Computed values

* orthorhombic PHF2 in P212121, -2.25% biaxial strain in the (001) plane, other dimensions held: r2SCAN+D3(BJ) direction-averaged hole mass mh (harmonic mean) 0.982 mₑ, strain energy 2.765 meV atom⁻¹, mean in-plane stress σ∥ (positive = tensile) -0.908 GPa
* MnBi in P63/mmc: PET-OMat-S (machine-learned potential) lowest ω_opt(Γ) (< 0 if imaginary) 83.73 cm^-1
* Hf2PtNiGe2 in P-4m2, +2% biaxial strain in the (001) plane, other dimensions held: DFT (PBE) lowest ω_opt(Γ) (< 0 if imaginary) 98.59 cm^-1
* SnGe3 in P3m1, +0.8% biaxial strain in the (0001) plane: PET-OMat-S (machine-learned potential) strain energy 1.199 meV atom⁻¹, mean in-plane stress σ∥ (positive = tensile) 0.879 GPa
* orthorhombic BaSrTi2O6 in Amm2, at 2 GPa: DFT (PBEsol) electron effective mass m* 0.59 mₑ
* hexagonal TiSiO4 in P63mc: LDA+U computed VBM–CBM gap 4.24 eV
* hexagonal Pd6TlBBi in P-6: DFT (PBEsol) density of states within about 0.2 eV of the Fermi energy 0.352 states/eV per atom
* NaCo3Ge2 in P6/mmm: DFT (PBE) total magnetic moment per atom 0.35 μB per atom
* tetragonal SnS2 in I-42d, +2.4% biaxial strain in the (001) plane, other dimensions held: DFT (PBE) computed VBM–CBM gap 1.92 eV [measured: unstrained SnS2 (CdI2 type, berndtite, P-3m1): band gap = 2.2 eV]
* h-BN in P63/mmc, at 2 GPa: rev-vdW-DF2 (remark: without LO-TO splitting) highest phonon wavenumber at q = 0 (without LO–TO splitting) 1357 cm^-1 [measured: BN (hexagonal, AA' stacking, P63/mmc) at ambient pressure: highest zone-centre phonon = 1366 cm⁻¹ (Raman spectroscopy)]
* paraelectric LiNbO3 in R-3c, at 5 GPa: DFT-LDA V/N 10.1 Å³ per atom [measured: LiNbO3 (R-3c) at ambient pressure: volume = 10.29 Å³/atom (diffraction)]
* rock-salt PbTe: DFT-LDA V/N 32.5 Å³ per atom [measured: volume = 33.36 Å³/atom (120 K, diffraction)]
* orthorhombic Be3MgO4 in Amm2: MACE-MPA-0 (machine-learned potential) lowest ω_opt(Γ) (< 0 if imaginary) 134.3 cm^-1
* ZrTi5N6 in C2/m, +2.4% uniaxial strain along [010]: GFN1-xTB (tight binding) strain energy 5.523 meV atom⁻¹, tension-positive uniaxial stress 6.475 GPa
* rhombohedral PbSnSe2 in R-3m: SevenNet-0 (machine-learned potential) V/N 29.0 Å³ per atom
* tetragonal NiS in P4/nmm, at 2 GPa: DFT (PBEsol) mean carrier speed at the Fermi energy 3.375 10⁵ m/s